{"compound": "AlIn4PAs4 (11-20)", "space_group": "R3m, No. 160", "system": "8.6-Å-thick slab", "method": "r²SCAN", "remark": "doubtful: it includes the strain energy of another functional's geometry", "surface energy [J/m2]": 0.61}
{"compound": "CoVSi", "space_group": "Pnma, No. 62", "method": "GGA-PBEsol", "volume [Å³/atom]": 11.7, "experimental value": "volume = 12.23 Å³/atom (293 K, diffraction)"}
{"compound": "Mg2PtSi", "space_group": "P63/mmc", "method": "PET-OMat-S (machine-learned potential)", "formation energy [eV/atom]": -0.62}
{"compound": "KPd2O3", "space_group": "R-3m", "method": "HSE", "theoretical widest gap near the Fermi level [eV]": 1.827, "theoretical gap between filled and empty levels [eV]": 1.827}
{"compound": "Sn2Si3C4Ge", "space_group": "Cm, No. 8", "system": "neutral antisite Ge on the C sublattice (GeC) (site 3 of 4), supercell size: 30 atoms, reference: pure elements", "method": "r²SCAN", "formation energy [eV]": 0.07}
{"compound": "Ga4Se3S", "space_group": "Cm, No. 8", "system": "two-dimensional crystal, 4-layer", "method": "DFT-LDA", "hole mass (harmonic mean over directions) [m_e]": 3.002}
{"compound": "InScN2", "space_group": "P2/m, No. 10", "method": "GGA-PBEsol", "mean distance from In to its 6 nearest neighbours [Å]": 2.312}
{"compound": "rock-salt InN", "space_group": "Fm-3m", "method": "DFT-LDA", "density of states within about 0.4 eV of the Fermi level [states/eV per atom]": 0.032}
{"compound": "L11 CoPt (11-20)", "system": "8.1-Å-thick slab", "method": "GGA-PBEsol", "work function [eV]": 4.98}
{"compound": "ZrHfSrBaO6", "space_group": "Pmmm, No. 47", "method": "GGA-PBEsol", "formation energy [eV/atom]": -3.37}
{"compound": "Al7P3As2Sb2", "space_group": "R3m", "system": "neutral As vacancy (site 2 of 2), 56-atom cell, from the pure elements", "method": "optB88-vdW", "remark": "doubtful: it includes the strain energy of another functional's geometry", "formation energy [eV]": 3.41}
{"compound": "In", "space_group": "Fm-3m, No. 225", "method": "GGA-PBEsol", "density of states within about 0.4 eV of the Fermi level [states/eV per atom]": 0.484}
{"compound": "Pd2GeSi (1 0 0)", "space_group": "Pmn21, No. 31", "system": "5.2-Å-thick slab", "method": "MACE-MPA-0 (machine-learned potential)", "surface energy [J/m2]": 1.14}
{"compound": "AuZr2 (1 0 1)", "space_group": "I4/mmm, No. 139", "system": "15.7-Å-thick slab", "method": "GGA-PBEsol", "work function [eV]": 3.38}
{"compound": "TlScSe2 (11-20)", "space_group": "R-3m, No. 166", "system": "3.9-Å-thick slab", "method": "GGA-PBE", "theoretical smallest direct gap [eV]": 1.980}
{"compound": "orthorhombic RhLaO3", "method": "r²SCAN", "volume [Å³/atom]": 12.5, "experimental value": "volume = 12.43 Å³/atom (294 K, diffraction)"}
{"compound": "GaAs", "space_group": "P3m1, No. 156", "system": "neutral O interstitial (O_i), 36-atom supercell, Ga-rich conditions", "method": "GGA-PBE", "remark": "doubtful: it includes the strain energy of another functional's geometry", "formation energy [eV]": -0.66}
{"compound": "Hf5CPN3", "space_group": "Cm", "method": "r²SCAN", "formation energy [eV/atom]": -1.54}
{"compound": "Ta2YLaO8", "space_group": "P2, No. 3", "method": "DFT-LDA", "formation energy [eV/atom]": -3.61}
{"compound": "NbTaN2", "space_group": "Imm2, No. 44", "method": "GGA-PBEsol", "volume [Å³/atom]": 10.6}
{"compound": "TaNiAl2", "space_group": "I-4m2", "method": "revPBE", "density of states within about 0.2 eV of the Fermi level [states/eV per atom]": 0.751, "mean Fermi velocity [10⁵ m/s]": 3.214}
{"compound": "ZrN", "space_group": "P63/mmc, No. 194", "system": "neutral H interstitial (H_i), 36-atom supercell, Zr-rich conditions", "method": "r²SCAN", "formation energy [eV]": 0.48}
{"compound": "SiGe", "space_group": "Imm2", "system": "As substituting for Ge, under +1.2% of biaxial strain in the (110) plane, 1 in 16", "method": "GGA-PBEsol", "substitution energy [eV]": 0.57}
{"compound": "GeSb2S2Te2", "space_group": "R3m", "method": "GGA-PBEsol", "remark": "doubtful", "hole mass (harmonic mean over directions) [m_e]": 0.909}
{"compound": "Ni2GeSi (0 1 0)", "space_group": "Pmc21, No. 26", "system": "17.2-Å-thick slab", "method": "DFT-LDA", "remark": "doubtful: it includes the strain energy of another functional's geometry", "surface energy [J/m2]": 2.32}
{"compound": "AlAgLi2", "space_group": "F-43m, No. 216", "system": "neutral antisite Al on the Li sublattice (AlLi) (next to 4 Al and 4 Li), supercell size: 32 atoms, reference: pure elements", "method": "DFT-LDA", "remark": "doubtful: it includes the strain energy of another functional's geometry", "formation energy [eV]": 0.07}
{"compound": "MoWSi4", "space_group": "C2/m, No. 12", "method": "PET-MAD-S 1.6 (machine-learned potential)", "bulk modulus [GPa]": 196}
{"compound": "CdPb3S4 (11-20)", "space_group": "R-3m, No. 166", "system": "4.2-Å-thick slab", "method": "GGA-PBE", "theoretical band gap [eV]": 2.02}
{"compound": "15R-ZnS (11-20)", "space_group": "R3m, No. 160", "system": "3.8-Å-thick slab", "method": "GGA-PBE", "ionization potential [eV]": 6.17, "experimental value": "ZnS (phase not stated): ionisation energy = 7.5 eV"}
{"compound": "SnPt2S2Se4", "space_group": "C2", "system": "sheet, 2 layers", "method": "rev-vdW-DF2", "remark": "doubtful", "hole mass (harmonic mean over directions) [m_e]": 1.149}
{"compound": "ZnMn", "space_group": "Pm-3m, No. 221", "system": "neutral Mn-site vacancy (VMn), calculated in a cell of 32 atoms", "method": "GGA-PBEsol", "mean outward shift of the defect site's first shell of neighbours [Å]": -0.131, "largest shift of a host atom [Å]": 0.131}
{"compound": "zinc-blende CuBr", "method": "GGA-PBEsol", "shear modulus (Hill average) [GPa]": 12.74, "Young's modulus (Hill average) [GPa]": 35.48, "elastic constant C11 [GPa]": 64.21, "elastic constant C12 [GPa]": 50.12, "elastic constant C44 [GPa]": 18.94, "Poisson's ratio (Hill average)": 0.392, "experimental value": "C11 = 43.5 GPa, C12 = 34.9 GPa, C44 = 14.7 GPa"}